At the PBEsol level, hexagonal GaInO3 (under uniaxial strain of +0.5% in the [0001] direction) (remark: without LO-TO splitting) shows a highest-frequency Γ mode without LO–TO splitting of 642 cm-1.

According to PBE, BiSnCuAu (P3m1) (biaxially strained by -1% in the (11-20) plane) (remark: without LO-TO splitting) has a highest-frequency Γ mode without LO–TO splitting of 190 cm-1.

At the PBE+D3(BJ) level, 1T-PtSe2 (P-3m1) (-2.25% biaxial strain in the (0001) plane, other dimensions held) (remark: without LO-TO splitting) shows a highest-frequency Γ mode without LO–TO splitting of 224 cm-1.

According to PET-OMAD-S (machine-learned potential), Ag6InAu (P4/mmm) (remark: without LO-TO splitting) has a highest-frequency Γ mode without LO–TO splitting of 164 cm-1.

According to PBE, strontium hafnate (Pm-3m) (in the SrTiO3 lattice) (remark: without LO-TO splitting) has a highest-frequency Γ mode without LO–TO splitting of 780 cm-1.

According to PW91, CdHgSTe (P3m1) (remark: without LO-TO splitting) has a highest-frequency Γ mode without LO–TO splitting of 249 cm-1.

At the PET-OMat-S (machine-learned potential) level, GaAlP2 (P3m1) (remark: without LO-TO splitting) shows a highest-frequency Γ mode without LO–TO splitting of 426 cm-1.

According to PBEsol, CaF2 (Fm-3m) (remark: without LO-TO splitting) has a highest-frequency Γ mode without LO–TO splitting of 320 cm-1. Measurements on it find a highest zone-centre phonon of 320 cm⁻¹ (fluorite, Raman spectroscopy).